* hexagonal Co₄YB (space group P6/mmm): r²SCAN (remark: the magnetic order is undecided) net moment 0.80 μB/atom; vs lab value: saturation moment per atom 0.47 μB (4.2 K, magnetization isotherms up to 9 T)
* orthorhombic ZnNi₂Tb₂ (space group Immm): r²SCAN (remark: 4f moments left out) net moment 0.00 μB/atom
* RbDyO2 (space group R-3m): r²SCAN (remark: 4f moments left out) net moment 0.00 μB/atom
* orthorhombic Bi₅ZnK₆ (space group Pmmn): r2SCAN+rVV10 net moment 0.00 μB/atom
* CaTi2O4-type Fe₃O₄: r2SCAN+U net moment 0.00 μB/atom; vs lab value: Fe3O4 (magnetite): saturation moment per atom 0.586 μB (saturation moment per formula unit, 0 K)
* orthorhombic VMgNaO₄ (space group Pnma): r2SCAN+U net moment 0.00 μB/atom
* Y3AlO6 (space group Cmc21): r2SCAN0 net moment 0.00 μB/atom
* rhombohedral AlCo₃Lu₂ (space group R3̄m): r²SCAN (remark: the magnetic order is undecided) net moment 0.64 μB/atom
* orthorhombic Bi₂CaBa₂ (space group Cmc2₁): r²SCAN net moment 0.00 μB/atom
* tetragonal Mg₃CaSiN₄ (space group I4₁/a): HSE06 net moment 0.00 μB/atom
* Ni₂SiO₄ olivine: r2SCAN+U net moment 0.00 μB/atom
* tetragonal Ag₂BaTlTe₄ (space group I4mm): r2SCAN+rVV10 net moment 0.00 μB/atom